Simulation summary

Formula, Space group, Case, Theory, Remark, Result, experiment
MgCdZnTe₃(010) slab, No. 44, 8.9 Å thick, r2SCAN+D3(BJ)+SOC, doubtful: it includes the strain energy of another functional's geometry, surface energy per unit area 0.41 J m-2, -
Sc2S3, R-3, "Ti substituting for Sc (site 1 of 3), 1 in 12", LDA, doubtful, theoretical largest Eg near the Fermi energy 0.682 eV, "Sc2S3 (Fddd): optical gap = 2.53 eV (at an unstated temperature, by diffuse reflectance, on a powder)"
In5GaAs4Sb2, Pmm2, -, HSE06, -, theoretical energy gap between occupied and unoccupied states 0.190 eV, -
MgY4Rh5, P4/mmm, -, HSE06, -, "near-Fermi-level density of states (DOS, window half-width ≈ 0.4 eV) 0.298 states/eV per atom", -